Formula, Space group, Theory, Cell volume per atom [Å^3/atom], measured
MoCo2Rh, Amm2, r2SCAN, 12.6, -
ScZr3Zn4, P4/mmm, r2SCAN, 18.4, -
VMn4Co10Si5, R-3m, r2SCAN, 11.0, -
RbBa2NpO5, Immm, r2SCAN+U, 19.8, -
NbPd9Au2, P4/mmm, r2SCAN, 15.5, -
Sr3InTi2O9, P-3m1, r2SCAN, 12.8, -
Y4Mg3Au10, Cmce, r2SCAN, 20.2, -
Na2RuO4, P21/c, r2SCAN, 12.6, "volume = 12.77 Å³/atom (293 K, diffraction)"
Y5Pd4Pt, P4/mmm, r2SCAN, 21.3, -
CrPdPt2, P4/mmm, r2SCAN, 14.6, -
RhPd3Pt2, P4/mmm, r2SCAN, 14.9, -
Sc4Pd2AgIn, R-3m, r2SCAN, 19.5, -